Q: What does optB86b-vdW give for geikielite (magnesium titanate) [No. 148]?
A: The unit cell dimension a is 5.069 Å and the c-axis length is 13.915 Å.
Experimentally, it has a = 5.054, c = 13.898 Å (ilmenite, ceramic, hexagonal setting, X-ray diffraction).

Q: What does r2SCAN+rVV10 give for In2Ag2GeSe6 [No. 9]?
A: The unit cell dimension a is 12.758 Å, the unit cell dimension b is 7.512 Å, the c-axis length is 12.707 Å and the angle β between lattice vectors a and c is 109.69 °.
In the lab, it shows a = 12.692, b = 7.492, c = 12.644 Å (on the paper's own axes).

Q: What does r2SCAN+D3 give for B2 RuZr?
A: The unit cell dimension a is 3.244 Å.
As measured, it has a = 3.25 Å (CsCl type).

Task: estimate the GGA-PBEsol result for zircon-type yttrium phosphate.
Answer: unit cell dimension a 6.891 Å and c-axis length 6.002 Å
In the lab, YPO4 (I41/amd) shows a = 6.885, c = 5.982 Å.

Q: What does r2SCAN+D4 give for potassium tantalate [No. 221]?
A: The unit cell dimension a is 3.985 Å.
Measurements on KTaO3 (Pm-3m) find a = 3.986 Å (perovskite).

Task: estimate the r2SCAN+D3 result for diamond cubic Si [Fd-3m].
Answer: unit cell dimension a 5.424 Å
When it is measured, a = 5.43 Å (face-centred cubic).

Q: What does LDA give for tetragonal CsAuI3 perovskite [I4/mmm]?
A: The unit cell dimension a is 7.999 Å and the c-axis length is 11.612 Å.
In experiments on it, a = 8.285, c = 12.085 Å (tetragonal distorted perovskite, single crystal, 298 K, single-crystal X-ray diffraction).

Q: What does r2SCAN+D3 give for niobium triselenide [No. 11]?
A: The unit cell dimension a is 10.059 Å, the unit cell dimension b is 3.489 Å, the c-axis length is 15.539 Å and the angle β between lattice vectors a and c is 108.12 °.

Q: What does PBE0 give for rhenium tetraboride [No. 194]?
A: The unit cell dimension a is 2.912 Å and the c-axis length is 10.772 Å.
In experiments on it, a = 2.93, c = 10.815 Å (hexagonal, puckered boron layers linked by B2 dumbbells, 300 K, synchrotron powder XRD).

Task: estimate the r²SCAN result for columbite nickel niobate.
Answer: unit cell dimension a 14.043 Å and c-axis length 5.016 Å
As measured, it has a = 14.023, b = 5.677, c = 5.018 Å (columbite, orthorhombic, 300 K, Pbcn setting, powder XRD, on the paper's own axes).

Task: estimate the r2SCANh result for chalcopyrite manganese germanium diphosphide.
Answer: unit cell dimension a 5.613 Å and c-axis length 10.589 Å

Task: estimate the HSE result for Ag2Y [No. 139].
Answer: unit cell dimension a 3.735 Å and c-axis length 9.264 Å
When it is measured, a = 3.701, c = 9.201 Å (MoSi2 type).

Q: What does revPBE give for SbAs [R3m]?
A: The unit cell dimension a is 4.112 Å and the c-axis length is 11.408 Å.
In experiments on it, a = 4.066, c = 10.889 Å (single crystal, 295 K, single-crystal X-ray diffraction).

Q: What does RPBE give for chalcopyrite silver indium sulfide [No. 122]?
A: The unit cell dimension a is 6.026 Å and the c-axis length is 11.630 Å.
As measured, it has a = 5.82, c = 11.17 Å (chalcopyrite, 298 K).

Task: estimate the optB86b-vdW result for pyrochlore lanthanum hafnate.
Answer: unit cell dimension a 10.765 Å
In the lab, it shows a = 10.755 Å (pyrochlore, powder, calcined at 1400 °C, synchrotron XRD).

Task: estimate the LAK result for VNa3B6O13 [No. 19].
Answer: unit cell dimension a 7.631 Å, unit cell dimension b 10.193 Å and c-axis length 12.412 Å
In experiments on VNa3B6O13 (P212121), a = 7.736, b = 10.188, c = 12.57 Å (273 K, diffraction, on the paper's own axes).